Sb2TeSe2 (space group Pm); HSE06 under pressure (with r2SCAN+rVV10's cells and pressures); HSE06 hydrostatic gap deformation potential ∂E<sub>g</sub>/∂ln V 1.90 eV; dE_g/d ln V of the lowest direct gap (HSE06) 2.03 eV
NaGaS<sub>2</sub> (space group I-42d); r2SCAN; mass density 2.86 g/cm³; energy above the lowest-energy combination of other phases -32 meV per atom; E<sub>coh</sub> 3.59 eV atom⁻¹
NaCoSbO<sub>4</sub> (space group P2<sub>1</sub>/m); a learned potential, on a structure that the potential relaxed and DFT didn't; volume after relaxation with a machine-learning interatomic potential instead of DFT 12.41 Å^3/atom; formation energy from a machine-learning potential on its own relaxed structure without DFT relaxation -1.585 eV atom⁻¹; energy relative to competing phases from a machine-learning potential, on a geometry optimized with the potential but not with DFT 127 meV per atom
K<sub>4</sub>ScCr<sub>2</sub>F<sub>12</sub> (space group Fdd2); r2SCAN+U; V/N 15 Å^3/atom
ScCrS<sub>3</sub> (space group R-3); r2SCAN; V/N 19 Å^3/atom
IrTe<sub>6</sub>F<sub>3</sub> (space group R-3c); HSE06; computed lowest direct bandgap 1.95 eV
Lu<sub>4</sub>Ni (space group P2<sub>1</sub>/c); PBE; mass density 10.02 g/cm³; energy above the lowest-energy combination of other phases 9 meV per atom; E<sub>coh</sub> 4.49 eV atom⁻¹; electronic density of states at the Fermi level N(E<sub>F</sub>) 1.22 per eV per atom
V<sub>2</sub>MoO<sub>8</sub> (space group Pmmn); r2SCAN+rVV10; net magnetic moment μ 0.0 Bohr magnetons per atom
Li3WO3F3 (space group P21/m); r2SCAN+rVV10; mass density 4.77 g/cm³; energy above the lowest-energy combination of other phases 82 meV per atom; E<sub>coh</sub> 5.22 eV atom⁻¹
Cr<sub>2</sub>Nb<sub>2</sub>Si<sub>2</sub>N<sub>7</sub> (space group P-3m1); r2SCAN; V/N 10 Å^3/atom
RbCu<sub>2</sub>TaTe<sub>4</sub> (space group P2); HSE06; computed lowest direct bandgap 1.96 eV; mass density 5.27 g/cm³; energy above the lowest-energy combination of other phases 7 meV per atom
SrIr<sub>2</sub>As<sub>2</sub> (space group I4/mmm); PBE; mass density 10.07 g/cm³; energy above the lowest-energy combination of other phases -18 meV per atom; E<sub>coh</sub> 5.04 eV atom⁻¹; electronic density of states at the Fermi level N(E<sub>F</sub>) 0.44 per eV per atom
UNi (space group P63/mmc); r2SCAN; mass density 14.02 g/cm³; energy above the lowest-energy combination of other phases 270 meV per atom; E<sub>coh</sub> 5.08 eV atom⁻¹; electronic density of states at the Fermi level N(E<sub>F</sub>) 1.44 per eV per atom
Rb<sub>2</sub>PdC<sub>2</sub> (space group P-3m1); r2SCAN; computed lowest direct bandgap 1.73 eV [measured: smallest direct gap 2.77 eV (powder, diffuse reflectance)]
CuSO<sub>4</sub> (cupric sulfate) (space group Pnma); r2SCANh; V/N 11 Å^3/atom [measured: volume 11.36 Å³/atom (diffraction)]
CsAu2Sb (space group P6222); HSE06; computed lowest direct bandgap 1.90 eV; mass density 5.79 g/cm³; energy above the lowest-energy combination of other phases -59 meV per atom
ZrSi<sub>2</sub> (zirconium disilicide) (space group Pnma); PBE; net magnetic moment μ 0.0 Bohr magnetons per atom
KCrF3 (space group I4/mcm); r2SCAN+U+rVV10; computed lowest direct bandgap 1.93 eV
AmIn (space group P4/mmm); r2SCAN; V/N 29 Å^3/atom
CsFe(SeO<sub>4</sub>)<sub>2</sub> (space group P-3m1); r2SCAN+U; highest magnetic moment on any atom 4.05 Bohr magnetons; saturation magnetic polarisation J<sub>s</sub> 0.00 T; energy of the lowest non-ferromagnetic order relative to the ferromagnetic state -9 meV per magnetic atom
La<sub>3</sub>ThPSe<sub>5</sub> (space group P2<sub>1</sub>/m); r2SCAN+rVV10; mass of selenium liberated in step 1 relative to initial sample mass 3.7 %
Cs<sub>2</sub>Ba<sub>9</sub>Se<sub>9</sub> (space group I4/mmm); r2SCAN; mass density 4.30 g/cm³; energy above the lowest-energy combination of other phases 33 meV per atom; E<sub>coh</sub> 4.24 eV atom⁻¹; electronic density of states at the Fermi level N(E<sub>F</sub>) 0.26 per eV per atom
SrCuBi (space group P6<sub>3</sub>/mmc), compare: mixture; PBEsol against the same mixture; PBEsol energy relative to the mixture of competing phases 33 meV per atom
Cr3SbS6 (space group R3); r2SCAN; net magnetic moment μ 0.9 Bohr magnetons per atom
Cs3Fe2Cl7F2 (space group Cm); r2SCAN+U+rVV10; mass density 3.38 g/cm³
ordered Sn<sub>0.2</sub>Ge<sub>0.8</sub>Te (space group P2<sub>1</sub>/m); r2SCAN+rVV10; V/N 28 Å^3/atom
CuMg<sub>2</sub>AlSe<sub>4</sub> (space group I-4); r2SCANh; computed lowest direct bandgap 2.69 eV; mass density 3.97 g/cm³; energy above the lowest-energy combination of other phases 14 meV per atom
ReSiO4 (space group I41md); a study of an altermagnet's splitting in HSE06 (with r2SCAN's k-mesh correction) (remark: from a coarse k-mesh); mean AM spin splitting at the HSE06 level 0.143 eV
GdRu<sub>6</sub>SnB<sub>2</sub> (space group P4/mmm); PBE; mass density 10.32 g/cm³; energy above the lowest-energy combination of other phases 157 meV per atom; E<sub>coh</sub> 6.14 eV atom⁻¹; electronic density of states at the Fermi level N(E<sub>F</sub>) 1.04 per eV per atom
Li<sub>2</sub>PdCuH<sub>6</sub> (space group Fm-3m); r2SCAN; formation enthalpy -0.2 eV atom⁻¹
Rb<sub>2</sub>CeBr<sub>6</sub> (space group Fm-3m); r2SCAN+rVV10; V/N 35 Å^3/atom
ZnPt<sub>3</sub>O<sub>6</sub> (space group Cmmm); HSE06; computed lowest direct bandgap 1.29 eV